Computed values

Within LDA, ScGa2AlN4 (No. 65) (remark: without LO-TO splitting) is found to have a top zone-centre optical mode of 701 cm-1. WGe2Ru (Fm-3m) was studied in PBEsol (remark: without LO-TO splitting), where its top zone-centre optical mode equals 211 cm-1. Nb2Zr2CN (No. 99) was studied in PBEsol (remark: without LO-TO splitting), where its top zone-centre optical mode equals 563 cm-1. Within PET-OMAD-S (machine-learned potential), WMo3 (No. 123) (remark: without LO-TO splitting) is found to have a top zone-centre optical mode of 254 cm-1. Zr3MoN4 (P-6m2) was studied in SevenNet-0 (machine-learned potential) (remark: without LO-TO splitting), where its top zone-centre optical mode equals 635 cm-1. zinc-blende ZnO (biaxially strained by +2.4% in the (001) plane) was studied in PBE (remark: without LO-TO splitting), where its top zone-centre optical mode equals 364 cm-1. Experimentally, unstrained ZnO (P63mc) has a highest zone-centre phonon of 551.7 cm⁻¹ (single crystal, 10 K, inelastic neutron scattering). Within PET-OMat-S (machine-learned potential), Nb3TaN4 (No. 187) (remark: without LO-TO splitting) is found to have a top zone-centre optical mode of 639 cm-1. L21 ScPd2Al (fixed ScPd2Ga cell) was studied in LDA (remark: without LO-TO splitting), where its top zone-centre optical mode equals 281 cm-1. Within PBEsol, B1 SrS (remark: without LO-TO splitting) is found to have a top zone-centre optical mode of 185 cm-1. In the lab, SrS (Fm-3m) shows a zone-centre TO phonon of 185 cm⁻¹. Within PBEsol, delafossite CuGaO2 (R-3m) (remark: without LO-TO splitting) is found to have a top zone-centre optical mode of 705 cm-1. Measurements on it find a highest zone-centre phonon of 729 cm⁻¹ (rhombohedral delafossite, Raman spectroscopy). Within PBEsol, WGeSi (No. 107) (remark: without LO-TO splitting) is found to have a top zone-centre optical mode of 370 cm-1. TaWMoRu (No. 216) was studied in MACE-MPA-0 (machine-learned potential) (remark: without LO-TO splitting), where its top zone-centre optical mode equals 214 cm-1.